Mg1 Pb3 Se2 Te2 (R3m, no. 160), ε_biax = -1% in the (101̄0) plane
functional: SevenNet-0 (machine-learned potential)
lowest optical phonon frequency at Γ (imaginary shown as negative): 33.49 cm-1

Ag3 Ni1 (Pm3̄m, no. 221)
functional: PBEsol+DMFT
maximum dynamically screened moment of a d shell in the paramagnetic state: 0.546 μ_B
max. instantaneous d moment: 0.998 μ_B
quasiparticle mass enhancement factor m*/m_b: 2.338

ordered LaAlSe₀.₅S₁.₅ (Pm, no. 6)
functional: HISS
bulk elastic modulus: 52 GPa

As2 Ba4 Br1 H1 (R3̄m, no. 166), ε_biax = +3% in the (0001) plane
functional: DFT (r2SCAN)
static ε_r: 19.7

hexagonal Mg₃BN₃, ε_biax = -0.75% in the (0001) plane
functional: MS1
V/N: 12.3 Å³ per atom
lab value: unstrained Mg3BN3 (P63/mmc): volume = 12.46 Å³/atom (diffraction)

ordered Mg₀.₈Zn₀.₂S (R3m, no. 160)
functional: SevenNet-l3i5 (machine-learned potential)
remark: without LO-TO splitting
highest-frequency Γ mode without LO–TO splitting: 401 cm-1

Ir1 K1 S2 (P3̄m1, no. 164)
functional: DFT (LDA)
theoretical band gap: 1.09 eV

ordered Sn₀.₂₅Ge₀.₇₅ (R3m, no. 160)
functional: DFT (LDA)
V/N: 24.6 Å³ per atom

Ir3Au (R-3m), +1% biaxial strain in the (0001) plane
functional: DFT (r2SCAN)
lowest optical phonon frequency at Γ (imaginary shown as negative): 60.39 cm-1

Al2 Cu1 Li1 Se4 (I4̄, no. 82)
functional: DFT-PBEsol
formation energy from the elements: -0.83 eV atom⁻¹

Al2 Co3 In1 Ir3 Sc3 (Imm2, no. 44)
functional: DFT (r2SCAN)
mean nearest-neighbour (NN) distance of indium for a coordination number of 8: 2.734 Å

Au1 Cu1 Li1 P1 Se4 (I4̄, no. 82), uniaxial strain ∥ [001]: +1.5%, transverse dimensions constant
functional: r2SCAN+SOC
strain energy E_s: 0.959 meV per atom
uniaxial stress (tension positive): 0.914 GPa

Si2 Y2 Zn1 (Immm, no. 71)
functional: PET-MAD-S 1.6 (machine-learned potential)
bulk elastic modulus: 72 GPa

Br3 Ga2 H2 I1 (P3m1, no. 156)
functional: r2SCAN+D3(BJ)
V/N: 20.3 Å³ per atom

Cu3 Ga1 O6 Y2 (C2/m, no. 12)
functional: DFT (r2SCAN)
remark: doubtful: the cell and its end members may not have kept one structure
formation energy referenced to the R3̄m phases of YCuO₂ and GaCuO₂: 58.05 meV per atom

zinc-blende BeS
functional: PET-OMAD-S (machine-learned potential)
average lattice thermal conductivity at room temperature: 205.5 W m-1 K-1
κ_l,avg (300 K, no isotope scattering): 228.5 W m-1 K-1

Al2 Ir1 Ta2 W3 (P4mm, no. 99)
functional: hybrid DFT (HSE06)
theoretical band gap: 0.00 eV

Al2 As4 Ba2 Sr1 (C2/m, no. 12)
functional: DFT (r2SCAN)
mean distance between the strontium site and the 10 closest atoms: 3.323 Å

B3 Ga4 P7 (R3m, no. 160)
functional: DFT (r2SCAN)
theoretical band gap: 0.87 eV

Be1 Cd3 Se4 (I4̄2m, no. 121), in the BeZn₃Se₄ lattice
functional: hybrid DFT (HSE06)
avg. NN distance r_NN: 2.268 Å
mean distance between the cadmium site and the 4 closest atoms: 2.518 Å

zinc-blende CdS, uniaxially strained by +1% along [001]
functional: DFT (r2SCAN)
D_calc: 4.719 g/cc
avg. NN distance r_NN: 2.546 Å
minimum distance from Cd to its nearest neighbors: 2.546 Å
largest Cd–ligand distance in the first coordination shell: 2.546 Å
average transverse strain: -0.428 %
lab value: unstrained CdS (cubic, F-43m): density = 4.82 g/cm³

Ga1 Ge1 Mn1 (P4/nmm, no. 129), uniaxially strained by -2.4% along [100]
functional: BEEF-vdW
net magnetic moment μ: 0.73 μB per atom
lab value: unstrained Ga1 Ge1 Mn1 (P4/nmm): net moment = 0.553 μB/atom (at 4.2 K, from the saturation magnetisation)

Ag1 Ge1 O4 Sc1 (I4̄, no. 82)
functional: PBE0
theoretical band gap: 4.41 eV

Lu3 Mg1 O1 (Pm3̄m, no. 221)
functional: MACE-MPA-0 (machine-learned potential)
VRH shear modulus G: 37.32 GPa
Young's modulus E in the Hill approximation: 97.01 GPa
C11: 109.3 GPa
C12: 66.53 GPa
C44: 54.17 GPa
Voigt-Reuss-Hill Poisson ratio ν_VRH: 0.300